Calculated properties

According to DFT-r2SCAN, CsCoS2 in Cmcm has a density of 4.01 g/cm³, an energy above competing phases of 72 meV/atom and a cohesive energy of 3.62 eV/atom.
At the r²SCAN+U level, brownmillerite-type Ca2MnAlO5 shows a volume of 12.0 Å³ per atom. Experiment gives Ca2MnAlO5 (Ima2) a volume of 11.87 Å³/atom (diffraction).
At the r²SCAN+U level, F4 Li1 W1 in Cmmm, orthorhombic shows a largest atomic moment of 1.48 μB, a magnetisation of 0.48 T and a lead of parallel spins over the best other order of 1 meV per magnetic atom.
According to r²SCAN+rVV10, As1 Cs1 S2 Y2 in P-3m1, trigonal has a volume of 27.3 Å³ per atom.
At the DFT-HSE06 level, As1 Cs1 Cu2 O4 in I4/mcm, tetragonal shows a calculated band gap of 3.14 eV.
According to r²SCAN+U, Cr1 O6 V2 in Pc, monoclinic has an energy of formation of -2.37 eV per atom.
At the r²SCAN+D4 level, Br1 N1 Si1 in Pca21, orthorhombic shows a volume of 18.9 Å³ per atom.
According to DFT-r2SCAN, In2 La1 in P6/mmm, hexagonal has a bulk modulus of 56 GPa.
According to DFT-r2SCAN, Au2 Gd2 In1 in P4/mbm, tetragonal has a density of 11.39 g/cm³, an energy above competing phases of -12 meV/atom, a cohesive energy of 4.31 eV/atom and a states at Fermi level of 0.51 per eV per atom.
At the HSE06+D3 level, Cl1 K1 S4 Th2 in I4/mcm, tetragonal shows a volume of 24.7 Å³ per atom.
According to r²SCAN+U+rVV10, CsFeI4 in I41/a has a density of 4.11 g/cm³ and an energy above competing phases of 73 meV/atom.
According to DFT-r2SCAN, Ga1 Ge2 Ni6 in P-62m, hexagonal has a volume of 11.6 Å³ per atom.
At the DFT-r2SCAN level, La1 Nb1 O6 Ti1 in C2, monoclinic shows a net moment of 0.00 μB per atom.
According to DFT-r2SCAN, Fe4 Sb12 Tl1 in Im-3, cubic has an energy of formation of 0.04 eV per atom.
At the vdW-DF3-opt2 level, Bi3IrS6 in R3 shows an energy of formation of -0.32 eV per atom.
According to DFT-HSE06, beta-cristobalite AlPO4 in F-43m, cubic has a calculated band gap of 7.13 eV. Measurements on AlPO4 (phase not stated) find an optical gap of 8.1 eV.
At the DFT-r2SCAN level, As2 Ru1 U1 in P4/nmm, tetragonal shows a largest atomic moment of 2.10 μB, a magnetisation of 0.00 T, a size of the spin polarisation at Fermi level of 0.0 % and a lead of parallel spins over the best other order of -68 meV per magnetic atom.
At the r²SCAN+U+rVV10 level, Br3 H1 I2 W2 in Ama2, orthorhombic shows a volume of 30.6 Å³ per atom.
According to the learned potential PET-OMat, at its own relaxed structure and not DFT's, K8GdGe in Cmcm has a volume in a learned potential, at its own relaxed structure of 59.88 Å³ per atom, a formation energy in a learned potential, at its own relaxed structures of -0.105 eV per atom and an energy above rivals in a learned potential, at its own relaxed structures of 64 meV per atom.
According to r²SCAN+rVV10, rutile (TiO2) has a density of 4.28 g/cm³, an energy above competing phases of 9 meV/atom and a cohesive energy of 6.91 eV/atom. In the lab, it shows a density of 4.23 g/cm³ (rutile, natural mineral) and a cohesive energy of 6.5805 eV per atom (rutile, 0 K).
According to DFT-r2SCAN, Ge1 V1 Zr1 in I4/mmm, tetragonal has a shear modulus of 84 GPa and a Young's modulus of 215 GPa.
At the DFT-PBE level, B1 Cu1 Ir1 in Fddd, orthorhombic shows a density of 12.04 g/cm³, an energy above competing phases of 56 meV/atom, a cohesive energy of 5.83 eV/atom and a states at Fermi level of 0.08 per eV per atom.
At the DFT-r2SCAN level, Cu2 Lu6 Sn1 in Immm, orthorhombic shows a volume of 24.1 Å³ per atom.
At the DFT-HSE06 level, Br6 In1 Na2 Sc1 in Cmc21, orthorhombic shows a calculated least direct gap of 2.50 eV.